Calculated properties

IrRh3Ni12 (space group Imm2)
functional: r²SCAN
atomic volume: 13 Å³/atom

SrCaNI (space group P63mc)
functional: PBEsol
atomic volume: 24 Å³/atom

methylammonium hexafluorosilicate (space group #15), at a pressure of 3 GPa
functional: rVV10
remark: without LO-TO splitting
top zone-centre optical mode: 3327 cm⁻¹

Y₃GaO₆ (space group #36)
functional: PBEsol
conduction-band effective mass: 0.46 m_e

antimony tetroxide (space group #15), in the BiO₂ lattice
functional: HSE06
calculated E_g: 2.8 eV
experiment: unstrained SbO2 (phase not stated): optical gap 2.95 eV (UV spectroscopy)

Cs₂PoI₆ (space group #225)
functional: HSE12
calculated lowest direct band-gap energy E_dir: 2.836 eV

C₇H₁₀O₅ (space group #1), at a pressure of 4 GPa
functional: rVV10
atomic volume: 7 Å³/atom
experiment: C7H10O5 (P1) at ambient pressure: volume 8.71 Å³/atom (100 K, diffraction)

Al₂Ga₂S₅Se (space group #5), under biaxial strain of -0.75% in the (001) plane
functional: SevenNet-l3i5 (machine-learned potential)
strain energy per atom: 1.223 meV/atom
direction-averaged in-plane stress σ_ip (positive for tension): -1.408 GPa

Ru₂CoPt₄Cu (space group #123)
functional: HSE06
average DOS within approximately ±0.2 eV of the Fermi level: 0.438 states/eV per atom
spin polarization ratio near the Fermi energy: 8.02 %
largest local magnetic moment (spin contribution): 2.414 μB

CuIn₄ (space group #229)
functional: HSE06
remark: without LO-TO splitting
top zone-centre optical mode: 188 cm⁻¹

C₇H₅Br₂NO₂ (space group #2), [001] axis strained uniaxially by -2%
functional: r²SCAN+D3(BJ)
remark: doubtful
conduction-band effective mass: 5.80 m_e

YZrCo₂ (space group #123)
functional: PBEsol+SOC
average DOS within approximately ±0.2 eV of the Fermi level: 0.773 states/eV per atom
largest local magnetic moment (spin contribution): 0.575 μB
largest absolute orbital contribution to an atom's magnetic moment: 0.035 μB

ZnSnSSe (space group #186), under biaxial strain of +1% in the (0001) plane, other dimensions fixed
functional: HSE06
calculated lowest direct band-gap energy E_dir: 1.472 eV

Pt₃Se₂ (space group #155)
functional: HSE06
calculated E_g: 0.0 eV

Pd8TeS (space group P-4)
functional: HSE06
atomic volume: 16 Å³/atom

HfRuGa₂ (space group #63)
functional: PBEsol
remark: without LO-TO splitting
top zone-centre optical mode: 259 cm⁻¹

MoAlF₆ (space group #225)
functional: r²SCAN
largest local magnetic moment (spin contribution): 2.597 μB

MgHgPb2P4 (space group I-4), on the lattice of MgHgSn2P4
functional: MS-PBEl
remark: doubtful: the gap is so narrow that the bands may be crossed or inverted
calculated E_g: 0.1 eV

lithium tetraselenophosphate (space group #121)
functional: PBEsol
density: 3.396 g/cc
avg. NN distance r_NN: 2.344 angstrom
unit-cell parameter a: 5.952 angstrom
cell parameter along the c axis: 10.15 angstrom
mean Li-site bond distance (CN = 4): 2.550 angstrom

ZrMo₂Se₈ (space group #164)
functional: HSE03+SOC
calculated E_g: 0.4 eV

Na₄HgP₂ (space group #166), [0001] axis strained uniaxially by -1.5%
functional: r²SCAN
calculated E_g: 1.2 eV

KO (space group Cmce), +1.5% uniaxial strain along [100]
functional: mBJ
calculated lowest direct band-gap energy E_dir: 5.841 eV

SnClI (space group #62), [010] axis strained uniaxially by +0.5%
functional: HSE06@PBE
calculated E_g: 3.1 eV

TiPt2SSe5 (space group P3m1), +2% biaxial strain in the (0001) plane
functional: HSE06+D3(BJ)
average DOS within approximately ±0.2 eV of the Fermi level: 0.083 states/eV per atom